Calculated properties

When N substituting for O in GaAlO2 (space group R-3m) (1 in 14) is calculated with MS1 (remark: doubtful: it includes the strain energy of another functional's geometry), the substitutional energy is 4.61 eV.
We ran r²SCAN on the (101̄0) face of SnTiZr (space group P6̄2m, No. 189) (6.4 Å thick) and found that its ⟨dNN⟩ is 2.835 Å, its slab thickness d between the centres of the outermost atoms is 4.827 Å and its minimum atomic pair distance r_min is 2.738 Å.
We ran HSE on oxygen replacing chlorine (O_Cl) in PbFCl-type CaHCl (substitution level 1/16) and found that its calculated max. energy gap near EF is 2.780 eV, its calculated HOMO-LUMO energy gap ΔEHL is 2.158 eV, its total spin magnetic moment of the cell is 1 μB and its max. atomic spin moment ms is 0.891 μB.
When a thin (010)-oriented layer of Ga₂PtCa (thickness ≈ 10 Å) is calculated with GGA-PBEsol, the calculated electronic band gap is 0.00 eV.
When the (001) surface of CaV2O6 (space group C2/c) (11.1 Å film) is calculated with r²SCAN+D3(BJ), the ionisation energy is 7.08 eV.
We ran SOGGA on RuCo2NiPtAl5 (space group Amm2) and found that its near-Fermi-level density of states (DOS, window half-width ≈ 0.4 eV) is 0.448 states/eV per atom.
We ran r²SCAN+D3(BJ) on Rb₄SSe (space group P4/mmm, No. 123) and found that its E_form is -1.28 eV/atom.
We ran r²SCAN on bromine replacing chlorine (Br_Cl) in CrNa₃Cl₆ (space group P3̄1c, No. 163) (substitution level 1/24) and found that its lattice parameter a is 6.816 Å, its c is 12.07 Å, its mean separation between the doped site and its nearest neighbour (NN) is 2.521 Å and its ΔV_atom/V_atom is 0.760 %.
When a neutral Pd-on-Hf antisite in HfPdSi (space group Pnma) (24-atom cell, from the pure elements) is calculated with GGA-PBEsol, the ΔEf is 2.05 eV.
When RhZr₆Sb₂ (space group P31m, No. 157) is calculated with TM, the near-Fermi-level density of states (DOS, window half-width ≈ 0.4 eV) is 0.811 states/eV per atom.
When magnesium replacing indium (Mg_In) in Ga₂In₄PdLa (space group P4/mmm, No. 123) (substitution level 1/16) is calculated with SG4, the near-Fermi-level density of states (DOS, window half-width ≈ 0.4 eV) is 0.295 states/eV per atom.
When the (110) face of Ge₂STe (space group P2₁/m, No. 11) (6.6 Å thick) is calculated with HSEsol+SOC, the calculated electronic band gap is 1.62 eV.
When a neutral F vacancy (site 1 of 3) in a sheet of In3SeF7 (33-atom cell) is calculated with HISS (remark: doubtful), the ionisation energy is 4.32 eV.
We ran HSE on NbCuO₃ (space group P2₁/c, No. 14) and found that its calculated electronic band gap is 1.83 eV. Experiment gives NbCuO3 (C2/m) a band gap of 2.0 eV.
We ran HSE on palladium replacing magnesium (Pd_Mg) in Mg₂C (space group Fm3̄m, No. 225) (doped with 2.5% palladium) and found that its calculated max. energy gap near EF is 0.744 eV, its calculated HOMO-LUMO energy gap ΔEHL is 0.370 eV, its total spin magnetic moment of the cell is 2 μB and its max. atomic spin moment ms is 0.498 μB.
When Rb₄K₈SbAsBi₂ (space group Imm2, No. 44) is calculated with HSE, the calculated electronic band gap is 0.42 eV.
When aluminum replacing tin (Al_Sn) in SnGeSe₂ (space group Pmn2₁, No. 31) (doped with 25% aluminum) is calculated with HSEsol, the calculated max. energy gap near EF is 0.554 eV, the calculated HOMO-LUMO energy gap ΔEHL is 0.554 eV, the total spin magnetic moment of the cell is 1 μB and the max. atomic spin moment ms is 0.173 μB.
When indium replacing palladium (In_Pd) (next to 8 Zr) in Pd₂Zr₃Hf (space group P4mm, No. 99) (substitution level 1/8) is calculated with GGA-PBEsol, the near-Fermi-level density of states (DOS, window half-width ≈ 0.4 eV) is 0.731 states/eV per atom.
We ran BEEF-vdW on the (110) face of VZr₂N₂ (space group C2/m, No. 12) (4.1 Å thick) and found that its calculated electronic band gap is 0.00 eV.
When oxygen replacing phosphorus (O_P) in In₇P₃As₄ (space group R3, No. 146) (substitution level 1/6) is calculated with HSE, the calculated max. energy gap near EF is 0.317 eV and the calculated HOMO-LUMO energy gap ΔEHL is 0.000 eV.
When a neutral gallium-on-antimony antisite defect (Ga_Sb) (next to 1 Al and 3 Ga) in Al₂Ga₄P₃Sb₃ (space group Pm, No. 6) (24-site supercell) is calculated with r²SCAN+SOC, the calculated HOMO-LUMO energy gap ΔEHL is 0.000 eV.
We ran r²SCAN on IrCdRbCl₆ (space group P312, No. 149) (remark: doubtful) and found that its electron band mass is 5.00 m_e.
We ran r²SCAN on InAu₅Mn (space group P4/mmm, No. 123) and found that its near-Fermi-level density of states (DOS, window half-width ≈ 0.4 eV) is 0.358 states/eV per atom, its spin polarization near the Fermi level is -16.55 % and its max. atomic spin moment ms is 4.336 μB.
When MnMg₃N₃ (space group Cmcm, No. 63) is calculated with r²SCAN, the max. atomic spin moment ms is 1.718 μB.